DFT results

Task: estimate the r²SCAN+U result for NiKO2 (C2/m, #12) (remark: the magnetic order is undecided).
Answer: largest local moment 0.83 Bohr magnetons, net magnetization 0.17 T and energy of the lowest non-ferromagnetic order relative to the ferromagnetic state -0.2 meV per magnetic atom

Q: What does r²SCAN+U give for BeFeSiO4 (R-3)?
A: The largest local moment is 3.33 Bohr magnetons, the net magnetization is 0.00 T and the energy of the lowest non-ferromagnetic order relative to the ferromagnetic state is -13 meV per magnetic atom.

Task: estimate the r²SCAN+U result for Ag2BiNi2As3O12 (I4_1/acd, #142) (remark: the magnetic order is undecided).
Answer: largest local moment 1.73 Bohr magnetons, net magnetization 0.19 T and energy of the lowest non-ferromagnetic order relative to the ferromagnetic state 0.0 meV per magnetic atom

Q: What does r2SCAN give for RhLa4H12 (Im-3m, #229)?
A: The largest local moment is 0.50 Bohr magnetons, the net magnetization is 0.00 T, the absolute value of the spin polarization at EF is 0.00 % and the energy of the lowest non-ferromagnetic order relative to the ferromagnetic state is -15.2 meV per magnetic atom.

Task: estimate the r²SCAN+U result for V2NaCsSi4O12 (C2/m, #12).
Answer: largest local moment 1.45 Bohr magnetons, net magnetization 0.00 T and energy of the lowest non-ferromagnetic order relative to the ferromagnetic state -8 meV per magnetic atom

Q: What does r²SCAN+U give for VMnO4 (P-1, #2)?
A: The largest local moment is 3.28 Bohr magnetons, the net magnetization is 0.00 T and the energy of the lowest non-ferromagnetic order relative to the ferromagnetic state is -26 meV per magnetic atom.

Q: What does r²SCAN+U give for V4Nb6O11 (P-3m1, #164)?
A: The largest local moment is 2.17 Bohr magnetons, the net magnetization is 0.00 T, the absolute value of the spin polarization at EF is 0.00 % and the energy of the lowest non-ferromagnetic order relative to the ferromagnetic state is -181 meV per magnetic atom.

Q: What does r2SCAN give for TaY6O12 (R-3, #148)?
A: The largest local moment is 0.16 Bohr magnetons, the net magnetization is 0.05 T, the absolute value of the spin polarization at EF is 100 % and the energy of the lowest non-ferromagnetic order relative to the ferromagnetic state is 15 meV per magnetic atom.

Task: estimate the r2SCAN result for Be3Ti2Si (P6_3/mmc, #194).
Answer: largest local moment 0.64 Bohr magnetons, net magnetization 0.29 T, absolute value of the spin polarization at EF 42 % and energy of the lowest non-ferromagnetic order relative to the ferromagnetic state 9 meV per magnetic atom

Q: What does r2SCAN give for Zn6NbLi (Fm-3m, #225) (remark: the magnetic order is undecided)?
A: The largest local moment is 0.19 Bohr magnetons, the net magnetization is 0.03 T, the absolute value of the spin polarization at EF is 31 % and the energy of the lowest non-ferromagnetic order relative to the ferromagnetic state is 1.5 meV per magnetic atom.

Q: What does r²SCAN+U give for CoPb2TeO6 (P2_1/c, #14)?
A: The largest local moment is 2.63 Bohr magnetons, the net magnetization is 0.00 T and the energy of the lowest non-ferromagnetic order relative to the ferromagnetic state is -14 meV per magnetic atom.
In the lab, it shows an ordered moment of 2.43 μB (monoclinic ordered double perovskite, for Co, 5 K, neutron powder diffraction).

Task: estimate the r2SCAN result for AlFeN2 (P-4m2, #115).
Answer: largest local moment 3.25 Bohr magnetons, net magnetization 0.00 T and energy of the lowest non-ferromagnetic order relative to the ferromagnetic state -477 meV per magnetic atom